Calculations on orthorhombic PtSi in Pnma with DFT-PBE yield an average volume per atom of 15.4 Å³/atom. Experiment gives it a volume of 14.95 Å³/atom (diffraction).
With PW91, we obtain for BeSiN2 in P-6m2 a calculated electronic band gap of 0.00 eV.
Calculations on epsilon-Co in P4132, No. 213 with DFT-PBEsol yield a calculated electronic band gap of 0.00 eV. Experiment gives Co (phase not stated) a band gap of 0 eV (a metal, no gap).
With DFT-PBE, we obtain for a 2D sheet of CuCl2 (under an in-plane biaxial strain of +1%) (remark: doubtful) a magnetization M of 0.33 μ_B/atom.
With DFT-PBEsol, we obtain for hcp Tc in P63/mmc (+2.4% uniaxial strain along [1-100], other dimensions held) (remark: doubtful) a strain energy E_s of 11.71 meV atom⁻¹.
Calculations on ZrCo2Si6 in Immm, No. 71 with SevenNet-l3i5 (machine-learned potential) yield a ΔE_f of -0.47 eV per atom.
With PBE0, we obtain for zinc blende AlP (sheared by +3.38% between the [110] and [001] axes) a calculated minimum vertical band gap of 4.844 eV. Experimentally, unstrained AlP (zincblende, F-43m) has a smallest direct gap of 3.62 eV (298 K).
With DFT-r2SCAN, we obtain for ordered W0.75Mo0.25O3 in I4mm, No. 107 (P = 2 GPa) a unit-cell edge length a of 7.494 Å, a unit-cell edge length c of 7.895 Å, a crystallographic density D_x of 6.288 g/cm^3, an average nearest-neighbor distance ⟨d_NN⟩ of 1.818 Å, a smallest first-neighbour distance of tungsten of 1.741 Å and a longest W–X distance (X = first-shell neighbor) of 1.899 Å.
Calculations on willemite-II Si3N4 in I-43d (+3% biaxial strain in the (001) plane, other dimensions held) with GFN1-xTB (tight binding) yield a strain energy E_s of 26.59 meV atom⁻¹ and a half-trace of the in-plane stress tensor (compression negative) of 12.84 GPa.
With DFT-PBEsol, we obtain for LiAgSb2Cl12 in R-3m, No. 166 (P = 5 GPa) an average volume per atom of 26.9 Å³/atom.
With DFT-PBE, we obtain for TaZr2HfSi4 in Pmmm, No. 47 a D(E) averaged from about 0.2 eV below to about 0.2 eV above E_F of 0.483 states/eV per atom.
Calculations on a sheet of Sn2Cd2S3Te with DFT (LDA) yield a calculated electronic band gap of 0.00 eV.
With DFT-HSE06, we obtain for SnTiBa2O6 in P4/mmm, No. 123 a calculated minimum vertical band gap of 4.421 eV.
Calculations on Sn3S5Se in P3m1 with PBE+D3(BJ) yield a CBM effective mass of 0.37 m0.
Calculations on Ti5Zr in P-6m2, No. 187 (uniaxially strained by +2% along [11-20]) with DFT-PBEsol yield a unit-cell edge length c of 14.05 Å, a crystallographic density D_x of 5.147 g/cm^3, an average nearest-neighbor distance ⟨d_NN⟩ of 2.827 Å, a smallest first-neighbour distance of titanium of 2.798 Å, a longest Ti–X distance (X = first-shell neighbor) of 3.080 Å and a strain averaged over the two transverse directions of -0.672 %.
With rSCAN, we obtain for ordered Cd0.5Zn0.5Se in P3m1, No. 156 a calculated minimum vertical band gap of 1.150 eV. When Cd0.5Zn0.5Se (alloy, F-43m) is measured, the band gap is 2.1 eV (experimental value quoted from Adachi's 2009 compilation).
Calculations on Cd2AsBr in P3m1, No. 156 with SevenNet-0 (machine-learned potential) yield a ΔE_f of -0.40 eV per atom.
Calculations on Pt3ReSSe7 in P3m1, No. 156 with SCAN (remark: doubtful: it includes the strain energy of another functional's geometry) yield a ΔE_f of -0.36 eV per atom.
Calculations on PdSi in P4/nmm with DFT-PBEsol yield a calculated electronic band gap of 0.00 eV. In the lab, PdSi (B31, Pnma) shows a band gap of 0 eV (a metal, no gap).
Calculations on Al3PAs2 in P3m1, No. 156 with DFT-PBEsol yield a ΔE_f of -0.47 eV per atom.
Calculations on LaYO3 in P-3m1 with PET-OMat-S (machine-learned potential) yield an average volume per atom of 15.2 Å³/atom.
Calculations on Cr3Si in Pm-3n, No. 223 with DFT-PBE yield an average volume per atom of 11.5 Å³/atom. Experimentally, it has a volume of 11.81 Å³/atom (diffraction).
With PBE0@PBE, we obtain for a sheet of Sn2SSe a calculated minimum vertical band gap of 1.988 eV.
With DFT-PBE, we obtain for ordered InSe0.25S0.75 in Pm, No. 6 (remark: doubtful: it relaxed to a cell whose proportions differ from the given one's by over 8%) a calculated electronic band gap of 1.51 eV.